Calculated properties

rhombohedral lead cadmium sulfide Pb3CdS4 (space group R-3m) by GGA-PBE -> elastic modulus C13 42.76 GPa, elastic modulus C33 85.17 GPa, elastic modulus C44 26.97 GPa, Poisson's ratio (Hill) 0.328, longitudinal wave velocity of the polycrystalline aggregate 3.507 km/s, speed of sound (shear waves, polycrystal) 1.774 km/s
orthorhombic IrCu2Al3 intermetallic (space group Cmmm), Cu_Al^0 defect (8-fold site), 24-atom supercell by GGA-PBEsol -> average outward breathing displacement of the defect's nearest neighbours 0.017 angstrom, maximum host-atom displacement Δr_max 0.052 angstrom
orthorhombic lead titanium tin oxide Pb2TiSnO6 (space group Amm2), V_O^0 defect (site 4 of 5), 30-atom supercell by GGA-PBEsol -> calculated largest energy gap near the Fermi level 1.603 eV, calculated energy separation between the highest filled and lowest empty states 1.603 eV
In2Al3As3P2 (space group Imm2) by GFN1-xTB (tight binding) -> V/N 23.2 A^3/atom
monoclinic ordered Cd0.5Zn0.5Te (space group Cm) by Stillinger-Weber (force field) -> V/N 31.1 A^3/atom
Y3Au2 (space group P4/mbm), neutral H interstitial, 30-atom cell by PW91 -> mean density of states in a window of roughly ±0.4 eV centred on E_F 1.020 states/eV per atom
gamma-CuI (space group F-43m) by DFT-LDA -> calculated largest energy gap near the Fermi level 1.558 eV, calculated energy separation between the highest filled and lowest empty states 1.558 eV [observed: band gap = 2.95 eV]
trigonal PbSnSSe (11-20) (space group P3m1), thickness t = 6.2 Å by r2SCAN meta-GGA -> electron affinity (EA) 4.03 eV
monoclinic niobium vanadium oxide NbVO5 (space group Cm), v_O^0 defect (next to 1 Nb and 2 V), 28-atom supercell by r2SCAN meta-GGA -> total spin moment per cell 2 Bohr magnetons
monoclinic Cd3ZnSe2Te2 (space group Cm) by PET-OMat-S (machine-learned potential) -> G_VRH 16.09 GPa, Hill-averaged Young's modulus 42.62 GPa, Poisson's ratio (Hill) 0.325, longitudinal wave velocity of the polycrystalline aggregate 3.381 km/s, speed of sound (shear waves, polycrystal) 1.722 km/s, Debye temperature from elastic constants 182.5 K
Janus SnSSe (space group P3m1), sheet, 1 layer by HSE06@PBE (remark: doubtful) -> electron affinity (EA) 5.18 eV
cubic calcium hexaboride (110) (space group Pm-3m), thickness t = 14.6 Å by r2SCAN meta-GGA -> E_vac − E_F 5.13 eV [observed: CaB6 (Pm-3m): work function = 2.86 eV (Richardson constant 2.6 A/cm2K2)]
wurtzite indium antimonide (10-10), thickness t = 16.2 Å by LAK (remark: doubtful: it includes the strain energy of another functional's geometry) -> surface energy γ 0.38 J/m^2
Si2CGe (space group Pmn21) by GFN1-xTB (tight binding) -> mean density of states in a window of roughly ±0.4 eV centred on E_F 0.063 states/eV per atom
orthorhombic Ge2N2O (010) (space group Cmc21), thickness t = 11.7 Å by WC -> ionisation energy 6.57 eV
monoclinic Ti2W3 intermetallic (space group C2/m), (100) face, thickness t = 12.9 Å by EAM (force field) -> surface energy γ 2.69 J/m^2
Lu3AlO6 (space group R-3) by GGA-PBEsol -> formation energy per atom -3.47 eV atom⁻¹
trigonal CdZnNF (space group P3m1) by GGA-PBEsol -> elastic modulus C13 53.12 GPa, elastic modulus C33 108.8 GPa, elastic modulus C44 17.39 GPa, Poisson's ratio (Hill) 0.393, longitudinal wave velocity of the polycrystalline aggregate 4.240 km/s, speed of sound (shear waves, polycrystal) 1.782 km/s
hexagonal FeCo5 intermetallic (space group P-6m2), (11-20) face, thickness t = 4.9 Å by GGA-PBEsol -> surface energy γ 2.86 J/m^2
hexagonal MoSeTe (space group P-6m2), Sb_Te defect, 1 in every 8 substituted by optB88-vdW (remark: doubtful: the moment doesn't fit the electron count, so bands are partly filled on this k-mesh) -> calculated energy separation between the highest filled and lowest empty states 0.000 eV
orthorhombic hafnium aluminum nitride Hf3AlN (space group Cmcm) by rSCAN -> mean density of states in a window of roughly ±0.4 eV centred on E_F 0.446 states/eV per atom
trigonal PdNi2 intermetallic (space group P-3m1), (10-10) face, thickness t = 11.4 Å by GGA-PBE -> E_vac − E_F 4.86 eV
tetragonal lithium iron arsenide (100) (space group P4/nmm), thickness t = 5.6 Å by GGA-PBE (remark: doubtful) -> surface energy γ 1.39 J/m^2
trigonal ordered Mg0.5Zn0.5Se (space group P3m1), Zn_Mg^0 defect (site 2 of 3), 36-atom supercell by SCAN -> calculated largest energy gap near the Fermi level 2.136 eV, calculated energy separation between the highest filled and lowest empty states 2.136 eV